Calculated properties

With PBE0@PBE, we obtain for the (010) facet of MgSrF4 [Cmc2_1, no. 36] (7.4 Å film) a theoretical minimum vertical band gap of 9.208 eV.
Calculations on AlIn2PSb2 [Imm2, no. 44] with DFT-HSE06 yield a theoretical minimum vertical band gap of 0.875 eV.
Calculations on the (11-20) facet of HfAl2PbO6 [P-3m1, no. 164] (7.0 Å film) with DFT-HSE06 yield a theoretical minimum vertical band gap of 2.858 eV.
With DFT-HSE06, we obtain for ordered AlAs0.5Sb0.5 [R3m, no. 160] a theoretical minimum vertical band gap of 1.096 eV.
Calculations on the (10-10) facet of ordered Ge0.75Sn0.25 [P-3m1, no. 164] (7.2 Å film, hydrogen-capped) with DFT-PBE yield a theoretical minimum vertical band gap of 0.649 eV.
With DFT-PBE, we obtain for GeTi2O6 [C2, no. 5] a theoretical minimum vertical band gap of 3.861 eV.
With rev-vdW-DF2, we obtain for GeBi2S2Te2 [R3m, no. 160] (remark: doubtful: the gap is so narrow that the bands may be crossed or inverted) a theoretical minimum vertical band gap of 0.067 eV.
With HSE06@PBE, we obtain for the (100) facet of Ga2InP2As [Imm2, no. 44] (8.1 Å film) a theoretical minimum vertical band gap of 2.022 eV.
Calculations on the (11-20) facet of ordered LiTa0.5Nb0.5O3 [R-3, no. 148] (10.3 Å film) with HSE06@PBE yield a theoretical minimum vertical band gap of 5.060 eV.
Calculations on ordered Ba0.5Sr0.5F2 [P4/nmm, no. 129] with DFT-PBEsol yield a theoretical minimum vertical band gap of 6.727 eV.
Calculations on the (100) facet of LaSH [P4/nmm, no. 129] (12.2 Å film) with HSE06@PBE yield a theoretical minimum vertical band gap of 1.701 eV.
Calculations on the (110) facet of AgPS3 [C2/m, no. 12] (22.6 Å film) with DFT-PBE yield a theoretical minimum vertical band gap of 1.533 eV.
With HSE06@PBE, we obtain for the (010) facet of AlGaInP3 [Cm, no. 8] (5.9 Å film) a theoretical minimum vertical band gap of 1.565 eV.
Calculations on Cd2MgTe3 [P3m1, no. 156] with HSE06@PBE yield a theoretical minimum vertical band gap of 1.682 eV.
Calculations on the (100) facet of ZnCd2S3 [I-4m2, no. 119] (8.1 Å film) with HSEsol yield a theoretical minimum vertical band gap of 2.720 eV.
Experiment gives bulk PbS (rocksalt, Fm-3m) a smallest direct gap of 0.41 eV (300 K, direct). Calculations on the (001) facet of galena (PbS) [Fm-3m, no. 225] (9.0 Å film) with DFT-r2SCAN yield a theoretical minimum vertical band gap of 1.256 eV.
Experiment gives bulk InCuSe2 (chalcopyrite, I-42d) a band gap of 1.04 eV (300 K). Calculations on the (110) facet of chalcopyrite InCuSe2 (6.1 Å film) with DFT-HSE06 yield a theoretical minimum vertical band gap of 1.961 eV.
With DFT-HSE06, we obtain for an isolated sheet of GeSb2Te4 [R3m, no. 160] (1 layer) a theoretical minimum vertical band gap of 0.758 eV.
Calculations on a sheet of InGaS2 [R3m] (2 layers) with SCAN yield a theoretical minimum vertical band gap of 1.798 eV.
As measured, SnO2 (Pbcn) has a band gap of 3.79 eV (film, (100) face, optical transmittance). Calculations on the (100) surface of alpha-PbO2-type SnO2 [Pbcn] (4.8 Å film) with DFT-HSE06 yield a theoretical minimum vertical band gap of 2.647 eV.
Measurements on bulk HfO2 (monoclinic, P21/c) find a smallest direct gap of 5.61 eV (powder, 300 K, diffuse reflectance). With DFT-PBE, we obtain for the (010) surface of monoclinic HfO2 [P21/c] (7.7 Å film) a theoretical minimum vertical band gap of 2.227 eV.
Calculations on the (010) surface of InGaPAs [Pm] (10.2 Å film) with HSE06@PBE yield a theoretical minimum vertical band gap of 1.567 eV.
Calculations on Si5C3Ge2 [C2] with DFT-PBE yield a theoretical minimum vertical band gap of 0.559 eV.
Calculations on the (110) surface of Li2O [Fm-3m] (14.7 Å film) with HSE06@PBE yield a theoretical minimum vertical band gap of 4.864 eV.
Calculations on an isolated sheet of ordered MgBr0.5Cl1.5 [C2/m, no. 12] (2 layers) with PBEsol+D3(BJ) yield a theoretical minimum vertical band gap of 5.430 eV.
Experimentally, bulk SiO2 (P42/mnm) has an optical gap of 8.75 eV (single crystal, 290 K, optical absorption threshold). Calculations on the (110) facet of SiO2 [C222_1, no. 20] (4.3 Å film) with HSE06@PBE yield a theoretical minimum vertical band gap of 7.466 eV.
Measurements on bulk BaZrS3 (Pnma) find a band gap of 1.92 eV (single crystal, 295 K, band-to-band photoluminescence). With HSE06@PBE, we obtain for the (100) surface of perovskite BaZrS3 [Pnma] (3.5 Å film) a theoretical minimum vertical band gap of 1.904 eV.
Calculations on YOCl [P4/nmm] with DFT (LDA) yield a theoretical minimum vertical band gap of 4.700 eV.
With DFT-PBEsol, we obtain for the (11-20) facet of ordered Ga0.75Al0.25P0.75As0.25 [R3m, no. 160] (3.9 Å film) a theoretical minimum vertical band gap of 1.957 eV.
In experiments on bulk GeBi2Te4 (R-3m), the band gap is 0.18 eV. With LDA (VWN), we obtain for an isolated sheet of GeBi2Te4 [R-3m, no. 166] (1 layer) a theoretical minimum vertical band gap of 1.111 eV.
In the lab, GaTe0.5Se0.5 (alloy, monoclinic, C2/m) shows a band gap of 1.8 eV (nanostructure, photoluminescence). Calculations on an isolated sheet of ordered GaTe0.5Se0.5 [P3m1, no. 156] (3 layers) with HSE06@PBE yield a theoretical minimum vertical band gap of 1.396 eV.
With HSE06@PBE, we obtain for an isolated sheet of BiSb3Se4Te2 [Pm, no. 6] (1 layer) a theoretical minimum vertical band gap of 1.497 eV.